DFT results

PET-MAD-S 1.6 (machine-learned potential) predicts that Al₄As₃P (R3m) has a G_VRH of 41.22 GPa, a Young's modulus E in the Hill approximation of 103.5 GPa, an elastic stiffness coefficient c11 of 133.8 GPa, an elastic stiffness coefficient c12 of 43.19 GPa, an elastic stiffness coefficient c13 of 34.35 GPa and an elastic stiffness coefficient c33 of 143.1 GPa.

DFT (PBEsol) gives SrCuSb (P63/mmc) (+3% biaxial strain in the (0001) plane) a density of states within about 0.2 eV of the Fermi energy of 0.035 states/eV per atom and an energy relative to the unstrained structure of 18.20 meV/atom.

MACE-MPA-0 (machine-learned potential) gives CCrSiTi (R3m) (-1.5% uniaxial strain parallel to [0001]) a volume per atom of 11.8 Å³/atom.

DFT (PBE) predicts that AlGaO₃ (R3c) (-1% uniaxial strain parallel to [0001]) (remark: without LO-TO splitting) has a maximum zone-center phonon frequency (no LO-TO splitting) of 691 1/cm.

revPBE+D3(BJ) predicts that N₂O₈Zn₃ (P2₁/c) has a hole effective mass (harmonic mean over directions) of 1.985 m_0.

hybrid DFT (HSE06) predicts that InLiTe₂ (P3m1) has a computed band gap of 0.52 eV. Measurements on InLiTe2 (chalcopyrite, I-42d) find a band gap of 1.46 eV.

DFT (LDA) gives Ga₄Se₃Te₃ (P2/m) (constrained to the Al₄Se₃Te₃ lattice) a density of states within about 0.2 eV of the Fermi energy of 0.344 states/eV per atom.

DFT (PBE) predicts that AlNSc₃ (Pm3̄m) has a density of states within about 0.2 eV of the Fermi energy of 0.479 states/eV per atom, a free-carrier plasma energy averaged over all directions of 2.991 eV and a bulk resistivity × MFP, directional mean of 19.37 10⁻¹⁶ Ω m².

DFT (PBEsol) gives Cr₃MnSe₄ (P2/m) (+2.4% uniaxial strain parallel to [100]) a density of states within about 0.2 eV of the Fermi energy of 0.706 states/eV per atom, a spin polarization around the Fermi energy of -14.85 %, a maximum local spin moment of 3.477 μB, an energy relative to the unstrained structure of 2.743 meV/atom and a uniaxial stress σ (positive in tension) of 2.414 GPa.

PBE+D4 gives AlAsGaSb (P3m1) (biaxially strained by -1% in the (0001) plane) a computed E_g^dir of 0.352 eV.

rev-vdW-DF2 gives 2H-Se₂W (P6₃/mmc) a lowest zone-centre optic mode frequency (negative when imaginary) of 13.31 1/cm.

DFT (PBEsol) predicts that Sr2LaTaN4 (C2/m) (remark: doubtful: the gap is so narrow that the bands may be crossed or inverted) has a computed E_g^dir of 0.520 eV.

rev-vdW-DF2 predicts that CrFeI4 (Cm) has a volume per atom of 31.0 Å³/atom.

PET-OMat-S (machine-learned potential) predicts that CoFe₇ (Cmmm) (+3.6% [010]/[001] shear strain) has an energy relative to the unstrained structure of 2.615 meV/atom and a shearing stress (τ) of 2.046 GPa.

PBE+U predicts that CrGaMn₄O₇ (P6₃/mmc) has an E_form of -2.04 eV atom⁻¹.

MACE-MPA-0 (machine-learned potential) predicts that Pd3Fe (I4/mmm) has a Debye temperature (elastic) of 340.0 K.

MACE-MPA-0 (machine-learned potential) predicts that IrPdPt₂Si₄ (Pm) (-1.5% uniaxial strain parallel to [001]) has an energy relative to the unstrained structure of 1.796 meV/atom and a uniaxial stress σ (positive in tension) of -2.556 GPa.

DFT (PBEsol) predicts that spinel ZnIn2O4 (Fd-3m) (remark: doubtful) has an ε_∞ (isotropic average) of 4.779 and a long-wavelength refractive index n_∞ averaged over polarisation directions of 2.186.

hybrid DFT (HSE06) gives Zr2HfO6 (P-3m1) a computed band gap of 5.02 eV.

DFT (PBEsol) predicts that Br₃Cs₂I₃Zr (R3m) (biaxially strained by +2% in the (0001) plane) has a hole effective mass (harmonic mean over directions) of 0.752 m_0, an energy relative to the unstrained structure of 1.891 meV/atom and a mean in-plane stress σ_∥ (positive = tensile) of 0.360 GPa.

SevenNet-0 (machine-learned potential) gives O₆PbSnSr₂ (P4/mmm) an E_form of -1.92 eV atom⁻¹.

DFT (PBE) gives Al₃In (Pm3̄m) (biaxially strained by -1.5% in the (111) plane) (remark: without LO-TO splitting) a maximum zone-center phonon frequency (no LO-TO splitting) of 248 1/cm.

DFT (LDA) predicts that Mn₃NPt (R3̄m) (under an applied pressure of 8 GPa) has a density of states within about 0.4 eV of the Fermi energy of 1.278 states/eV per atom and a maximum local spin moment of 0.000 μB.

PW91 gives CdSb (F4̄3m) a computed band gap of 0.00 eV. Experiment gives CdSb (Pbca) a band gap of 0.45 eV (300 K, quoted from Ermanis and Miller).